DFT results

DD-r²SCANH predicts that rhombohedral Cd$_{3}$HgTe$_{4}$ (R3m, no. 160) has a calculated band-gap energy of 1.0 eV. In the lab, Cd0.75Hg0.25Te (alloy, F-43m) shows an optical gap of 1.03 eV (film, electrodeposited, annealed at 300 C, optical absorption).
HISS gives rhombohedral CdTl$_{4}$P$_{4}$S (R3m, no. 160) (P = 1.5 GPa) a calculated band-gap energy of 0.3 eV.
r²SCAN0 predicts that monoclinic InBiO$_{4}$ (P2/c, no. 13) has a calculated band-gap energy of 2.1 eV.
DD-RSH-CAM predicts that SrAlGaSe4 (Ama2) has a calculated band-gap energy of 4.0 eV.
DD-r²SCANH gives β-vanadia (P2$_{1}$/m, no. 11) (+1.2% equibiaxial strain in (001)) a calculated band-gap energy of 3.1 eV. Experiment gives unstrained V2O5 (orthorhombic alpha-V2O5, Pmmn) an optical gap of 2.47 eV (powder, UV-Vis absorption).
MS1 predicts that trigonal Hf$_{2}$SnS$_{2}$Se$_{4}$ (P3m1, no. 156) has a calculated band-gap energy of 0.6 eV.
HSE06 gives tetragonal HfIn$_{2}$Al (I-4m2, no. 119) a calculated band-gap energy of 0.0 eV.
HSE06 predicts that Cu2CrS4 (I-42m) has a calculated band-gap energy of 1.2 eV.